Computed values

compound, space group, system, lab value, theory, remark, result
I1 Pt12 Te15, R3m, -, -, DFT-r2SCAN, -, unit-cell edge length a 8.016 Å; cell length c 37.35 Å
F6 Ni1 Pb1, R-3, "Bi_{Pb} center, 1 in every 4 substituted", -, DFT-r2SCAN, -, unit-cell edge length a 5.117 Å; cell length c 14.28 Å; average distance from the dopant site to its 6 nearest neighbors 2.219 Å; per-atom volume change ΔV/V_0 1.069 %
Ca4 Ir1 O6, R-3c, "P_{O} center, P doping level: 8.33%", -, DFT-r2SCAN, -, unit-cell edge length a 9.162 Å; cell length c 11.75 Å; average distance from the dopant atom to the nearest neighboring atom 1.717 Å; per-atom volume change ΔV/V_0 4.196 %
As4 Ba3 Pt1, C2/m, "Co_{Pt} center, 1 in every 5 substituted", -, DFT-r2SCAN, -, unit-cell edge length a 7.750 Å; b lattice parameter 16.27 Å; cell length c 5.143 Å; average distance from the dopant site to its 4 nearest neighbors 2.416 Å; per-atom volume change ΔV/V_0 -0.293 %
SiCl2 (silicon dichloride), Pnma, "P_{Si} center, 1 in every 8 substituted", -, r2SCAN+D3(BJ), -, unit-cell edge length a 6.355 Å; b lattice parameter 4.077 Å; cell length c 12.67 Å; average distance from the dopant site to its 2 nearest neighbors 2.022 Å; per-atom volume change ΔV/V_0 -0.554 %
Ge1 La8 S3 Se4, R-3m, -, -, DFT-r2SCAN, -, unit-cell edge length a 8.527 Å; cell length c 21.15 Å
Ag2 Ba1 Mg6, P4/mmm, "In_{Mg} center (site 2 of 3), In doping level: 2.08%", -, DFT-r2SCAN, "doubtful: the k-mesh, or the interpolation on it, may be too coarse", unit-cell edge length a 4.653 Å; cell length c 10.34 Å
Cd2 S1 Te3 Zn2, Amm2, -, -, DFT-r2SCAN, -, unit-cell edge length a 4.368 Å; b lattice parameter 8.634 Å; cell length c 12.42 Å
Al1 As6 In5, P31m, -, -, DFT-HSE06, -, unit-cell edge length a 7.374 Å; cell length c 6.991 Å; ρ_calc 5.300 g/cc; mean nearest-neighbour distance 2.565 Å; shortest interatomic distance d_min 2.475 Å
Ba2 La1 O6 Ta1, R-3, "Zr_{La} center, 1 in every 4 substituted", -, DFT-r2SCAN, -, unit-cell edge length a 6.068 Å; cell length c 14.75 Å; average distance from the dopant site to its 6 nearest neighbors 2.182 Å; per-atom volume change ΔV/V_0 -3.183 %
Ga1 N3 Sc4, P63/mmc, "W_{Sc} center (3-fold site), W doping level: 3.12%", -, DFT-r2SCAN, -, unit-cell edge length a 3.196 Å; cell length c 24.24 Å; average distance from the dopant site to its 3 nearest neighbors 2.130 Å; per-atom volume change ΔV/V_0 -0.961 %
Ag2 Ca1 S4 Sn1, I-42m, -, -, DFT-HSE06, -, unit-cell edge length a 6.127 Å; cell length c 11.07 Å; ρ_calc 4.019 g/cc; mean nearest-neighbour distance 2.488 Å; shortest interatomic distance d_min 2.401 Å
B1 Co2 Ni1, I-4, -, -, DFT-r2SCAN, -, unit-cell edge length a 8.404 Å; cell length c 4.140 Å; ρ_calc 8.512 g/cc; mean nearest-neighbour distance 2.095 Å; shortest interatomic distance d_min 2.069 Å
Al1 Mo1 Pd6, P4/mmm, -, -, DFT-PBEsol, -, unit-cell edge length a 3.855 Å; cell length c 7.765 Å
Ga4 Ir2 Sc3, C2/m, -, -, DFT-r2SCAN, -, unit-cell edge length a 9.890 Å; b lattice parameter 4.404 Å; cell length c 8.050 Å; ρ_calc 8.653 g/cc; mean nearest-neighbour distance 2.616 Å; conventional unit cell angle β 119.1 deg
double perovskite La2NiRuO6, -, -, "a = 5.564, b = 5.596 Å (powder XRD, on the paper's own axes)", DFT-r2SCAN, -, unit-cell edge length a 5.537 Å; b lattice parameter 5.617 Å; cell length c 9.609 Å
Ca3Ni7Si2, R-3m, -, -, DFT-PBEsol, -, unit-cell edge length a 5.118 Å; cell length c 22.72 Å; ρ_calc 5.676 g/cc; mean nearest-neighbour distance 2.463 Å; shortest interatomic distance d_min 2.275 Å
monoclinic HfO2, P21/c, "Rh substituting for Hf, 1 in 8", -, DFT-HSE06, -, unit-cell edge length a 5.116 Å; b lattice parameter 5.102 Å; cell length c 5.325 Å; average distance from the dopant site to its 7 nearest neighbors 2.142 Å; per-atom volume change ΔV/V_0 -0.849 %
N3 Ti4 Zn1, P63/mmc, -, -, DFT-r2SCAN, -, unit-cell edge length a 2.994 Å; cell length c 23.12 Å
SrLa2InN, P2/m, "Ge substituting for In, 1 in 6", -, DFT-r2SCAN, -, unit-cell edge length a 5.119 Å; b lattice parameter 5.120 Å; cell length c 5.228 Å; average distance from the dopant site to its 12 nearest neighbors 3.622 Å; per-atom volume change ΔV/V_0 -1.112 %
Co1 I1 Te1, -, 2D sheet, -, DFT-PBEsol, -, unit-cell edge length a 3.711 Å; b lattice parameter 6.583 Å; thickness excluding van der Waals radii 2.924 Å
Mo1 W2, I4/mmm, -, -, DFT-r2SCAN, -, unit-cell edge length a 3.162 Å; cell length c 9.483 Å; ρ_calc 16.24 g/cc; mean nearest-neighbour distance 2.737 Å; shortest interatomic distance d_min 2.737 Å
As1 Ca1 Cl1 Zn1, -, "S_{Cl} center in a sheet, 1 in every 8 substituted", -, DFT-r2SCAN, -, unit-cell edge length a 4.121 Å; thickness excluding van der Waals radii 9.894 Å; average distance from the dopant site to its 3 nearest neighbors 2.593 Å; ΔA_atom/A_atom -0.581 %
I1 Pt1 Sr2, P21/m, -, -, DFT-r2SCAN, -, unit-cell edge length a 6.353 Å; b lattice parameter 4.533 Å; cell length c 9.306 Å